[LDA] Ba6In2ON (Fm-3m) (remark: doubtful: it includes the strain energy of another functional's geometry): formation energy from the elements = -0.9 eV per atom
[HSE] IrTaO4 (I41md): theoretical lowest direct bandgap = 2.514 eV
[r2SCAN+D3(BJ)] Sr2TeBrCl (P3m1): highest Gamma-point phonon wavenumber of the calculated cell = 177.5 cm^-1, energy relative to the composition-weighted average of Sr2TeBr2 and Sr2TeCl2 in their P-3m1 forms = 5.804 meV per atom
[r²SCAN] Sc2RuNi (P4/mmm), at 5 GPa (remark: doubtful): average Fermi velocity = 4.160 10⁵ m/s
[r2SCAN+SOC] Na2SnH6 (Fm-3m): volume per atom = 12 Å³ per atom
[LDA] NbRh (Pm-3m), on the lattice of MnRh: average DOS within approximately ±0.2 eV of the Fermi level = 1.404 states/eV per atom, average Fermi velocity = 4.786 10⁵ m/s
[PBEsol+D3(BJ)+SOC] B4 MgSe, -4.5% biaxial strain in the (10-10) plane, other dimensions held: strain energy = 38.01 meV per atom, ⟨σ∥⟩ (tension positive) = -5.710 GPa
[mTASK] Na2BiH (I4mm): theoretical band gap = 2.3 eV
[GGA-PBEsol] Rh4Co (I4/m): softest optical mode frequency at q = 0 (negative if unstable) = 167.2 cm^-1
[GGA-PBEsol] Sr2Ag8ZnHg (P-6m2): transverse elastic wave velocity in the polycrystal = 1.813 km s⁻¹, elastic-constant Debye temperature TD = 219.6 K
[AM05] B1 AlN, at 15 GPa: volume per atom = 8 Å³ per atom; vs experimental value: AlN (P63mc) at ambient pressure: volume 10.43 Å³/atom (diffraction)
[MS0] MgBi2S6 (C2/m) (remark: doubtful: it includes the strain energy of another functional's geometry): formation energy from the elements = -0.4 eV per atom